Simulation summary

Formula & Space group & System & Theory & Calculated bandgap energy [eV] & experiment \\
\hline
MoGe2 & #180 & - & LAK & 0.15 & MoGe2 (phase not stated): band gap 0 eV (metallic, no gap) \\
LiLuCl4 & #88 & - & HSE06 hybrid DFT & 6.24 & - \\
Mo3GaC2 & #194 & at the lattice parameters of Nb3GaC2 & HSE03 & 0.00 & - \\
Co3Ir4 & #139 & - & r2SCAN meta-GGA & 0.00 & - \\
Ti4Ni2Si3Ge & #38 & at the lattice parameters of Ti4Pd2Si3Ge & HSEsol & 0.00 & - \\
Hf3Pd2Al3 & P-62m & -3% uniaxial strain along [1-100], other dimensions held & HSE12s & 0.00 & - \\
Sn2Si7C & #160 & - & GGA-PBEsol & 0.00 & - \\
W8Re & #139 & at the lattice parameters of Nb8Re & GGA-PBEsol & 0.00 & - \\
Ru6PtNi2 & #164 & at the lattice parameters of Fe6PtNi2 & GGA-PBEsol & 0.00 & - \\
ScNbO4 & Cmmm & -0.8% uniaxial strain along [100] & HSE06 hybrid DFT & 3.69 & unstrained ScNbO4 (monoclinic wolframite-type, P2/c): band gap 4.8 eV (powder, UV-vis diffuse reflectance) \\
Cu3Ag2Sn & #38 & +1.2% strain applied along the [100] axis & GGA-PBEsol & 0.00 & - \\
C2H6Cl5SeTa & Cmc21 & - & HSE06+D3 & 3.31 & - \\
InAlPAs & #31 & - & HSE06@PBE & 1.97 & - \\
Pt2Si & I4/mmm & - & DFT-LDA & 0.00 & - \\
Co4Pt5Zn & #123 & - & HSE06 hybrid DFT & 0.00 & - \\
Pb4HgO5 & #87 & - & GGA-PBEsol & 0.85 & - \\